Computed values

crystal & space group & system & functional & remark & result & measured \\
\hline
NaMnAsO4 & I-4 & spins up-up-down & DFT (PBEsol) & - & computed VBM–CBM gap 1.19 eV & - \\
Ir$_{2}$Co$_{3}$PtAl$_{2}$ & Pmmm & - & HSE06 hybrid DFT & - & total magnetic moment per atom 0.88 μB/atom & - \\
Hg$_{5}$MgSe$_{5}$Te & Pmm2 & - & r2SCAN meta-GGA & - & density ρ 7.109 g cm⁻³; mean nearest-neighbour distance 2.674 Å; a 4.417 Å; lattice constant b 4.422 Å; lattice parameter c 18.54 Å; mean Mg-site bond distance (CN = 4) 2.679 Å & - \\
TiS$_{3}$ & P2$_{1}$/m & - & r2SCAN+D3(BJ) & doubtful & directional harmonic mean hole mass ⟨1/m$_{h}$*⟩⁻¹ 0.700 m₀ & hole mass = 0.95 m_e (along b, nano-ARPES) \\
InFeIr$_{2}$ & Fm$\bar{3}$m & - & HSE06 hybrid DFT & doubtful: it includes the strain energy of another functional's geometry & enthalpy of formation -0.29 eV/atom & - \\
Fe$_{2}$Mn$_{2}$Pd$_{3}$ & R3m & - & MACE-MPA-0 (machine-learned potential) & not the ground state & enthalpy of formation 0.06 eV/atom & - \\
ZrCo$_{6}$Ge$_{4}$Si$_{2}$ & P$\bar{6}$m2 & under biaxial strain of +3% in the (0001) plane & PET-OMat-S (machine-learned potential) & - & V/N 13.5 Å3/atom & - \\
C10H4I2N4S4 & P21/c & - & rVV10 & without LO-TO splitting & ω$_{max}$(Γ) 3126 cm^-1 & - \\
Mn5Fe2Co7 & P4/mmm & - & DFT (PBEsol) & without LO-TO splitting & ω$_{max}$(Γ) 316 cm^-1 & - \\
C$_{28}$H$_{18}$N$_{2}$O$_{2}$ & P2$_{1}$/c & under 3 GPa & r2SCAN+D3(BJ) & - & maximum first-shell H–neighbour separation r$_{max}$ 1.081 Å; relative change in volume ΔV/V$_{0}$ -12.63 % & - \\
Zr$_{2}$Si & Pnma & - & DFT (PBEsol) & - & V/N 19.1 Å3/atom & Zr2Si (I4/mcm): volume = 19.39 Å³/atom (diffraction) \\
Pb & I4/mmm & - & DFT (PBEsol) & - & density ρ 11.47 g cm⁻³; mean nearest-neighbour distance 3.474 Å; a 3.517 Å; lattice parameter c 4.853 Å; mean Pb-site bond distance (CN = 12) 3.488 Å & Pb (fc cubic, Fm-3m): density = 11.3 g/cm³ (293 K) \\
HfNiGa & P$\bar{6}$2m & uniaxial strain ε = +3% along [0001] & MACE-MPA-0 (machine-learned potential) & - & total energy per atom referenced to zero strain 2.488 meV per atom; uniaxial stress (+ tensile, − compressive) 1.603 GPa & - \\
MoIr$_{3}$Si$_{5}$ & P3m1 & - & DFT (PBEsol) & - & wavenumber of the lowest-lying optical phonon at the Brillouin zone centre (negative if imaginary) 51.38 cm^-1 & - \\
NbCo$_{6}$Al$_{5}$ & Cmmm & - & DFT (PBEsol) & - & longitudinal acoustic velocity (polycrystalline average) 6.829 km/s; transverse sound velocity v$_{t}$ of the polycrystalline aggregate 3.687 km/s; Debye temperature Θ$_{D}$ from the average sound velocity 538.1 K & - \\
Ca2CuGe2 & C2/m & - & MACE-MPA-0 (machine-learned potential) & - & V/N 21.8 Å3/atom & - \\
WAs & Pnma & - & r2SCAN+rVV10 & - & reflectance (589 nm) 51.66 %; refractive index at a wavelength of 589 nm 3.594; optical constant k at λ = 589 nm 2.939; refractive index at a wavelength of 193 nm 2.431; optical constant k at λ = 193 nm 2.719 & - \\
TiMoReS$_{6}$ & P3m1 & - & rVV10 & doubtful & spin polarization around the Fermi energy 26.73 % & - \\
MnCo$_{3}$Pd$_{2}$Ni$_{2}$ & P$\bar{4}$m2 & - & DFT (PBEsol) & without LO-TO splitting & ω$_{max}$(Γ) 261 cm^-1 & - \\
ScMo$_{2}$AlIn$_{3}$ & Cmmm & Cmmm ordering, 50% unlike pairs & DFT (PBEsol) & - & V/N 18.8 Å3/atom & - \\
InGa$_{2}$ & I4/mmm & uniaxial strain ε = +1% along [100] & HSEsol & doubtful: differences from other cells or methods may come from unequal k-meshes, smearings or other settings & total energy per atom referenced to zero strain 0.473 meV per atom; uniaxial stress (+ tensile, − compressive) -0.110 GPa & - \\
Pb2SiGe2 & R3m & - & PET-OMat-S (machine-learned potential) & - & wavenumber of the lowest-lying optical phonon at the Brillouin zone centre (negative if imaginary) 14.14 cm^-1 & - \\
ZrRhCuIn & F$\bar{4}$3m & - & WC & - & V/N 16.5 Å3/atom & - \\
CrP & I4$_{1}$md & at the lattice parameters of VP & r2SCAN meta-GGA & - & total magnetic moment per atom 0.59 μB/atom & - \\
Hf5TaVC3 & P3m1 & at 3 GPa & DFT (PBEsol) & - & DOS near E$_{F}$ (about ±0.2 eV) 0.572 states/eV per atom; spin polarization around the Fermi energy -0.54 %; maximum local spin moment 0.880 μB & - \\
Mo2CrRuN4 & P-3m1 & - & DFT (PBEsol) & - & V/N 9.3 Å3/atom & - \\
Ga$_{2}$Al$_{4}$AsBi$_{5}$ & P3m1 & - & DFT (PBEsol) & - & enthalpy of formation 0.04 eV/atom & - \\
HfFe$_{2}$Al & Fm$\bar{3}$m & - & r2SCAN meta-GGA & doubtful: the run may have ended in a false, metastable or unconverged electronic or spin state & total magnetic moment per atom 0.98 μB/atom & - \\
PtAg & Pm-3m & - & HSE06 hybrid DFT & - & DOS near E$_{F}$ (about ±0.2 eV) 0.385 states/eV per atom; average v$_{F}$ 7.811 10⁵ m/s & - \\
Au$_{2}$CdGeSe$_{2}$Te$_{2}$ & Fmm2 & at the lattice parameters of Ag$_{2}$CdGeSe$_{2}$Te$_{2}$ & OFR2 & - & DOS near E$_{F}$ (about ±0.2 eV) 0.119 states/eV per atom & - \\
MnZnSc4Se8 & F-43m & - & PET-OMat-S (machine-learned potential) & - & wavenumber of the lowest-lying optical phonon at the Brillouin zone centre (negative if imaginary) 65.34 cm^-1 & - \\
WTiMoS$_{6}$ & P3m1 & - & MS0 & - & DOS near E$_{F}$ (about ±0.2 eV) 0.158 states/eV per atom & - \\